Calculated properties

| Formula | Symmetry | System | Method | Remark | Result | measured |
|---|---|---|---|---|---|---|
| CdAs2 | I4122 | -1.6% (001) biaxial strain | RPBE | doubtful: the gap is so narrow that the bands may be crossed or inverted | calculated band gap Eg 0.0 eV | unstrained CdAs2 (I4122): band gap 1.0 eV (approximate value, crystalline) |
| YAg2Al | Fm-3m | - | LAK | - | calculated band gap Eg 0.0 eV | - |
| NiAs-type TiAs | P63/mmc | - | DFT (LDA) | - | mean atomic volume 17 Å^3/atom | - |
| Ti | P6/mmm | -1.5% (0001) biaxial strain | GFN1-xTB (tight binding) | - | mean atomic volume 18 Å^3/atom | unstrained Ti (P63/mmc): volume 17.64 Å³/atom (diffraction) |